* tetragonal CuO (P4$_{2}$/mmc, No. 131), -3% equibiaxial strain in (001): optB86b-vdW electronic density of states near the Fermi level (within about 0.2 eV) 0.587 states/eV per atom, ⟨v$_{F}$⟩ 2.807 10⁵ m/s
* CdSnO2 (P4/mmm): PBE electronic density of states near the Fermi level (within about 0.2 eV) 0.127 states/eV per atom
* As$_{2}$BiCl$_{2}$Ta (P$\bar{6}$m2): rev-vdW-DF2 electronic density of states near the Fermi level (within about 0.2 eV) 0.516 states/eV per atom
* tetragonal MoCu (P4/mmm, No. 123): PBE electronic density of states near the Fermi level (within about 0.2 eV) 0.684 states/eV per atom, ⟨v$_{F}$⟩ 5.671 10⁵ m/s
* rock-salt ScAs (Fm$\bar{3}$m, No. 225): PBEsol electronic density of states near the Fermi level (within about 0.2 eV) 0.138 states/eV per atom, free-carrier plasma energy averaged over all directions 3.143 eV, directionally averaged resistivity–mean free path product 36.84 10⁻¹⁶ Ω m²
* W2MoGe2Si4 (Cm): LDA (VWN) electronic density of states near the Fermi level (within about 0.2 eV) 0.141 states/eV per atom
* trigonal Ga$_{2}$BAsSb$_{2}$ (P3m1, No. 156): PBE (remark: doubtful) electronic density of states near the Fermi level (within about 0.2 eV) 0.033 states/eV per atom
* tetragonal Ta$_{3}$NbRu$_{4}$ (I4/mmm, No. 139), under 12 GPa: PBE electronic density of states near the Fermi level (within about 0.2 eV) 0.849 states/eV per atom
* tetragonal Co$_{5}$Ge$_{2}$Si$_{3}$ (P4/mmm, No. 123): r2SCAN electronic density of states near the Fermi level (within about 0.2 eV) 0.314 states/eV per atom, spin polarization near the Fermi level -12.75 %, maximum local spin moment 0.894 μ_B
* Ca2Mg2HfScGe4 (Amm2): r2SCAN electronic density of states near the Fermi level (within about 0.2 eV) 0.325 states/eV per atom
* D022 TaPd$_{3}$: PBEsol electronic density of states near the Fermi level (within about 0.2 eV) 0.354 states/eV per atom, ⟨v$_{F}$⟩ 5.330 10⁵ m/s, free-carrier plasma energy averaged over all directions 4.474 eV, basal-plane Drude plasma energy ħω_p 4.681 eV, intraband plasma energy for polarisation parallel to the c axis 4.028 eV, directionally averaged resistivity–mean free path product 14.87 10⁻¹⁶ Ω m²
* NbSe$_{2}$, sheet, +2% uniaxial strain along the shortest lattice vector: WC electronic density of states near the Fermi level (within about 0.2 eV) 0.918 states/eV per atom, strain energy per atom 3.193 meV atom⁻¹, 2D uniaxial stress σ (positive in tension) 1.501 N/m
* monoclinic VW$_{3}$MoC$_{4}$N (Cm, No. 8), uniaxially strained by +0.75% along [100]: PBEsol electronic density of states near the Fermi level (within about 0.2 eV) 0.166 states/eV per atom, strain energy per atom 1.338 meV atom⁻¹, σ$_{uniaxial}$ (tensile > 0) 5.909 GPa
* hexagonal WP (P$\bar{6}$m2, No. 187), biaxially strained by +3% in the (0001) plane, cell otherwise fixed: PBE electronic density of states near the Fermi level (within about 0.2 eV) 0.448 states/eV per atom, ⟨v$_{F}$⟩ 6.012 10⁵ m/s, strain energy per atom 38.44 meV atom⁻¹, average in-plane stress (tensile positive) 13.04 GPa
* cubic LaPdCdCu (F$\bar{4}$3m, No. 216): LDA (VWN) electronic density of states near the Fermi level (within about 0.2 eV) 0.520 states/eV per atom, ⟨v$_{F}$⟩ 5.642 10⁵ m/s
* tetragonal SrSnTi$_{2}$Se$_{6}$ (P4/mmm, No. 123), under 4.5 GPa: PBE (remark: doubtful) electronic density of states near the Fermi level (within about 0.2 eV) 0.343 states/eV per atom
* trigonal GeTaCSn (P3m1, No. 156): WC electronic density of states near the Fermi level (within about 0.2 eV) 0.505 states/eV per atom
* cubic Co (Fm$\bar{3}$m, No. 225): PBEsol electronic density of states near the Fermi level (within about 0.2 eV) 1.120 states/eV per atom, ⟨v$_{F}$⟩ 3.883 10⁵ m/s, spin polarization near the Fermi level -73.27 %, arithmetic mean of the Voigt and Reuss shear moduli 118.2 GPa, VRH Young's modulus 304.5 GPa, c$_{11}$ 334.3 GPa [expt.: Young's modulus 199.7 GPa (β (fcc), 298 K), C11 225 GPa (298 K); Co (P63/mmc): shear modulus 76.5 GPa]
* orthorhombic TiNbRh$_{4}$Al$_{2}$ (Pmm2, No. 25): r2SCAN+rVV10 electronic density of states near the Fermi level (within about 0.2 eV) 0.651 states/eV per atom
* orthorhombic HfWSbP (Imm2, No. 44), -2.4% equibiaxial strain in (001): PBE electronic density of states near the Fermi level (within about 0.2 eV) 0.184 states/eV per atom, strain energy per atom 19.35 meV atom⁻¹, average in-plane stress (tensile positive) -6.969 GPa
* monoclinic WPtS$_{4}$ (P2/m, No. 10), under 1 GPa: vdW-DF-cx electronic density of states near the Fermi level (within about 0.2 eV) 0.476 states/eV per atom
* tetragonal Ti$_{2}$IrCu (P4/mmm, No. 123), fixed Ti$_{2}$CoCu cell: PBEsol electronic density of states near the Fermi level (within about 0.2 eV) 0.836 states/eV per atom, ⟨v$_{F}$⟩ 2.304 10⁵ m/s
* TaMoS4 (P-6m2), +0.75% shear strain between [1-100] and [11-20]: PBE+D3(BJ) electronic density of states near the Fermi level (within about 0.2 eV) 0.386 states/eV per atom, strain energy per atom 0.266 meV atom⁻¹, tangential stress 0.581 GPa
* hexagonal NbSeTe (P$\bar{6}$m2, No. 187), fixed ReSeTe cell: PBE+D3(BJ) electronic density of states near the Fermi level (within about 0.2 eV) 1.092 states/eV per atom
* Sb4As3I3 (Cm), +1.5% uniaxial strain along [001]: LDA electronic density of states near the Fermi level (within about 0.2 eV) 0.171 states/eV per atom
* tetragonal GaSb (I$\bar{4}$m2, No. 119), -2.25% [110] uniaxial strain, lateral dimensions fixed: LDA electronic density of states near the Fermi level (within about 0.2 eV) 0.375 states/eV per atom, ⟨v$_{F}$⟩ 12.34 10⁵ m/s, σ$_{uniaxial}$ (tensile > 0) -3.251 GPa
* Mo2ReS5Se, sheet: LDA electronic density of states near the Fermi level (within about 0.2 eV) 0.484 states/eV per atom
* TiRuAgAl (F-43m): r2SCAN+rVV10 electronic density of states near the Fermi level (within about 0.2 eV) 0.679 states/eV per atom, ⟨v$_{F}$⟩ 4.030 10⁵ m/s
* cubic Fe$_{7}$W (Im$\bar{3}$m, No. 229), applied [110]–[001] shear of +2.25%: WC electronic density of states near the Fermi level (within about 0.2 eV) 0.603 states/eV per atom, spin polarization near the Fermi level 8.22 %, maximum local spin moment 2.411 μ_B
* orthorhombic Ta$_{2}$Nb$_{3}$C$_{5}$ (Immm, No. 71), uniaxially strained by +1.5% along [100]: MS2 electronic density of states near the Fermi level (within about 0.2 eV) 0.346 states/eV per atom
* tetragonal ZrNbCN (P4/mmm, No. 123), +0.5% equibiaxial strain in (001): LDA (VWN) electronic density of states near the Fermi level (within about 0.2 eV) 0.363 states/eV per atom, ⟨v$_{F}$⟩ 7.793 10⁵ m/s
* simple cubic Bi: LDA+SOC electronic density of states near the Fermi level (within about 0.2 eV) 0.568 states/eV per atom, ⟨v$_{F}$⟩ 12.49 10⁵ m/s